formula  symmetry  case  method  remark  result  expt.
hexagonal SiO2  P6422, no. 181  under uniaxial strain of +4.5% in the [1-100] direction  r²SCAN  -  electron band mass 0.52 m₀  SiO2 (amorphous): electron mass 0.5 m_e (film, tunnelling effective mass, thermally grown thin oxide, Fowler-Nordheim tunnelling)
trigonal LaFe3O6  P3m1, no. 156  -  MACE-MPA-0 (machine-learned potential)  not the ground state; doubtful: it relaxed to a cell whose proportions differ from the given one's by over 8%  elastic modulus C11 132.1 GPa; elastic modulus C12 103.8 GPa; elastic modulus C13 40.71 GPa; elastic modulus C33 39.34 GPa; elastic modulus C44 32.26 GPa  -
tetragonal LaTaTe  P4/nmm, no. 129  under an applied pressure of 2 GPa  GGA-PBE  -  lattice parameter along the a axis 3.987 Å; lattice constant c 10.76 Å; density 8.689 g/cm^3; average nearest-neighbor distance 3.036 Å; shortest La nearest-neighbour distance 3.145 Å; distance from La to its farthest first-shell neighbor 3.987 Å  -
AlIn3P4  P-43m  +1% uniaxial strain along [110]  GGA-PBEsol  -  m_h* (harmonic average over directions) 0.227 m₀; ΔE vs. the undeformed cell 0.699 meV per atom; σ_uniaxial (tensile > 0) 0.928 GPa  -
rhombohedral TiCu  R-3m, no. 166  -  PET-MAD-S 1.6 (machine-learned potential)  without LO-TO splitting  top zone-centre optical mode 264 1/cm  -
monoclinic Sc2YLuO6  Pm, no. 6  -  PBE0  -  computed min. direct gap 5.714 eV  -
monoclinic TaNbW2  C2/m, no. 12  C2/m-type order, 67% pairs of dissimilar atoms  revPBE  -  mean density of states in a window of roughly ±0.4 eV centred on E_F 0.699 states/eV per atom  -
orthorhombic ZrTa2Si6  C222, no. 21  -  PET-OMat-S (machine-learned potential)  -  bulk modulus B_0 161 GPa  -
trigonal InCuSnBi  P3m1, no. 156  -  MACE-MPA-0 (machine-learned potential)  without LO-TO splitting  top zone-centre optical mode 125 1/cm  -
Sr2OF2  Cmmm  -  GGA-PBE  -  computed min. direct gap 3.158 eV  -
tetragonal Mg6Zn2CN  P4/mmm, no. 123  biaxial ε_∥ = +1.6%, (100) plane  PBE+D3  -  mean density of states in a window of roughly ±0.2 eV centred on E_F 0.330 states/eV per atom  -
tetragonal WSi2  I4/mmm  -  GGA-PBEsol  -  volume 13.4 A^3/atom  volume 13.48 Å³/atom (diffraction)
orthorhombic Ag3CuS2  Ibam, no. 72  -  GGA-PBEsol  -  m_h* (harmonic average over directions) 0.999 m₀  -
orthorhombic HfZrNb2O8  Amm2, no. 38  -  r²SCAN  -  volume 10.8 A^3/atom  -
rhombohedral GaBAsSb  R3m, no. 160  -  GGA-PBE  -  polycrystalline transverse sound velocity 3.179 km/s; Debye temperature from elastic constants 378.4 K  -
NaAgBr2  P4/mmm  -  GGA-PBEsol  -  computed energy gap 0.81 eV  -
tetragonal TiWPtCu  P4mm, no. 99  -  EAM (force field)  doubtful: it relaxed to a cell whose proportions differ from the given one's by over 8%; without LO-TO splitting  top zone-centre optical mode 253 1/cm  -
InSb  -  -  MACE-MPA-0+D3(BJ) (machine-learned potential)  -  Voigt–Reuss–Hill shear modulus 16.92 GPa; Young's modulus (Voigt–Reuss–Hill average) 45.09 GPa; elastic modulus C11 56.50 GPa; elastic modulus C12 39.05 GPa; elastic modulus C44 26.30 GPa; Poisson's ratio (Voigt–Reuss–Hill average) 0.333  shear modulus 24.2 GPa (zincblende, isotropic polycrystal average), Young's modulus 61.9 GPa (zincblende, isotropic polycrystal average), C11 66.69 GPa (single crystal, 300 K), C12 36.7 GPa (single crystal, 298 K, adiabatic), C44 31.11 GPa (298 K), Poisson's ratio 0.298 (isotropic average of measured elastic constants)
α-Sr3P2O8  R-3m  -  WC  -  m_h* (harmonic average over directions) 1.855 m₀  -
trigonal MgZnO2  P3m1, no. 156  -  GGA-PBE  -  lattice parameter along the a axis 3.298 Å; lattice constant c 5.202 Å; density 4.125 g/cm^3; average nearest-neighbor distance 1.995 Å  -
hexagonal Y2Mn2N3Cl3  P-6m2, no. 187  -  HSE  -  computed energy gap 0.00 eV  -
orthorhombic SnSiO4  Cmmm, no. 65  +2.4% biaxial strain in (001), no Poisson relaxation  LDA  -  lowest Γ-point phonon frequency excluding acoustic modes (imaginary reported as negative) 128.7 1/cm  -
hexagonal InGaS2  P-6m2, no. 187  -  PBE0@PBE  -  computed energy gap 2.47 eV  -
trigonal Sn3C2Ge  P3m1, no. 156  biaxial ε_∥ = -2.4%, (0001) plane  GGA-PBEsol  doubtful  mean density of states in a window of roughly ±0.4 eV centred on E_F 0.281 states/eV per atom; ΔE vs. the undeformed cell 11.49 meV per atom  -